[mBEEF] MgVN2 (R-3m), (10-10) surface, 6.7 Å film: maximum local spin moment = 1.683 μ_B
[rMS-RPBEl] tetragonal Co2SrPAs (#107), (100) surface plane, film 5.7 angstroms in thickness (remark: doubtful: it includes the strain energy of another functional's geometry): surface energy = 1.21 J/m²
[r2SCAN meta-GGA] L12 Mn3Sb: a-axis length = 4.063 Å, crystal density = 7.096 g/cm3, mean NN distance = 2.873 Å, minimum distance between any two atoms = 2.873 Å [expt.: a = 3.998 Å (X-ray diffraction)]
[DFT (PBEsol)] cubic ordered Sr0.75Ca0.25O (#221): Voigt-Reuss-Hill Poisson ratio ν_VRH = 0.234, longitudinal sound velocity vl (polycrystalline) = 6.225 km s⁻¹, transverse sound velocity vt of the polycrystalline aggregate = 3.670 km s⁻¹, θD from the mean sound velocity = 478.8 K